trigonal Cu2 Mg1 S2 Se1 (space group P3m1, trigonal) by SevenNet-0 (machine-learned potential) -> lowest zone-centre optic mode frequency (negative when imaginary) 41.28 cm^-1
rhombohedral S3 Sb1 Tl3 (space group R3m, rhombohedral), +2.25% shear deformation between [0001] and [11̄00] by PBEsol (remark: doubtful: the k-points may have missed a band edge, or a crossing of bands) -> electron band mass 0.27 m_e [measured: unstrained S3 Sb1 Tl3 (R3m): electron mass 0.12 m_e (10 K, from exciton line shapes in wavelength-modulated reflection)]
orthorhombic Ge1 O8 Si3 (space group Immm, orthorhombic), biaxial ε∥ = +0.75%, (001) plane by HSE06@PBE -> calculated min. direct gap 5.700 eV
trigonal tungsten molybdenum rhenium selenide (W₂MoReSe₈) (space group P3m1, trigonal), +1% strain applied along the [11̄00] axis by PBE+D3(BJ) -> atomic volume 19.7 Å3/atom
HgTe (space group P63/mmc) by r²SCAN+D4 (remark: doubtful: it includes the strain energy of another functional's geometry) -> energy per atom referenced to the P3121 structure 120.9 meV/atom
orthorhombic Ge5 Si1 Sn4 (space group Imm2, orthorhombic), biaxial ε∥ = +1.5%, (001) plane by LDA -> atomic volume 26.3 Å3/atom
orthorhombic Ge1 Si15 (space group Amm2, orthorhombic) by CHGNet 0.3.0 (machine-learned potential) -> atomic volume 20.6 Å3/atom
monoclinic potassium iron telluride (KFeTe₂) (space group C2/c, monoclinic), ε_biax = +3% in the (010) plane, all other strains zero by PBE+U (remark: doubtful: it includes the strain energy of another functional's geometry) -> E_strain -10.89 meV/atom